{"formula": "ScRh3O6", "sg": "Cmmm", "xc": "r2SCAN meta-GGA", "ΔE_f [eV/atom]": -1.6}
{"formula": "Ag2SnTe4Zn", "sg": "I-4", "xc": "r2SCAN+rVV10", "ΔE_f [eV/atom]": -0.2}
{"formula": "AlO12Ru2Sr6", "sg": "C2/m", "xc": "r2SCAN meta-GGA", "ΔE_f [eV/atom]": -2.6}
{"formula": "beta-AuSe", "xc": "r2SCAN+rVV10", "ΔE_f [eV/atom]": -0.1, "measured": "formation enthalpy = -8.361 kJ/mol (powder, 298.15 K, EMF of solid-state galvanic cells)"}